First-principles data

[r2SCAN meta-GGA] BaPd3Sb4 (Cmcm): compression modulus = 72 GPa
[vdW-DF-cx] La4Te3I2 (P-3m1): crystal density = 6.18 g/cc, energy relative to competing phases = 10 meV/atom, total DOS at the Fermi energy = 0.55 per eV per atom
[DFT (PBEsol)] (112)-oriented ScHfB4 surface (Immm): work function φ = 4.11 eV
[r2SCAN, of the electrons alone, at long wavelengths] Pb6ZrTe8 (Fm-3m): birefringence magnitude = 0.000, optical index n = 4.272
[phonons at Γ and the response to a field (r2SCAN+U)] Mg6NiO8 (Fm-3m): relative permittivity εr (static, AMSET input) = 8.4, effective polar optical phonon energy = 78 meV
[full matrix elements in PBEsol, on HSE06's bands] beta-gallium monosulfide: full-matrix-element electron mobility = 39 cm² V⁻¹ s⁻¹
[ensemble Monte Carlo (on r2SCAN's valleys corrected by HSE06)] ordered In0.5Ga0.5P (P3m1), bands: hse06, direction: fastest, kelvin: 300, field: 20, length: 50: average electron transit velocity for the first 50 nm traveled in a 20 kV/cm field = 1.80 10⁷ cm/s, electron drift mobility in the field direction from Monte Carlo simulation = 3300 cm² V⁻¹ s⁻¹
[r2SCAN meta-GGA] Ti5Ge3 (P6_3/mcm): compression modulus = 139 GPa
[r2SCAN+rVV10] chalcopyrite copper gallium disulfide (I-42d): crystal density = 4.46 g/cc, energy relative to competing phases = -69 meV/atom, atomisation energy per atom = 4.03 eV/atom [experiment: density = 4.35 g/cm³ (gallite, calculated from X-ray cell)]
[phonons at Γ and the response to a field (r2SCAN)] CuAs2 (P21/c), temperature: 600, bands: hse06, carriers: electrons, doping: 19: relative permittivity εr (static, AMSET input) = 20.2, effective polar optical phonon energy = 18 meV
[r2SCAN meta-GGA] Th5Sn3O (P6_3/mcm): crystal density = 10.54 g/cc, energy relative to competing phases = 73 meV/atom, atomisation energy per atom = 5.83 eV/atom, total DOS at the Fermi energy = 0.63 per eV per atom
[HSE06 hybrid DFT] ordered CaTa0.5Nb0.5O2F (Pm): computed minimum direct band gap = 2.16 eV
[r2SCAN meta-GGA] Hg2SiSe4 (P-42m): formation energy = -0.35 eV/atom
[r2SCAN+rVV10] Tl2TeCl6 (Fm-3m): average volume per atom = 27.8 Å3/atom [experiment: volume = 28.68 Å³/atom (diffraction)]
[r2SCAN+rVV10] SbAs (P213): crystal density = 5.80 g/cc, atomisation energy per atom = 2.89 eV/atom [experiment: SbAs (allemontite, R-3m): density = 6.277 g/cm³ (calculated from lattice constants, X-ray density)]
[r2SCAN meta-GGA] Zn(NH2)Cl (Pna2_1): formation energy = -0.73 eV/atom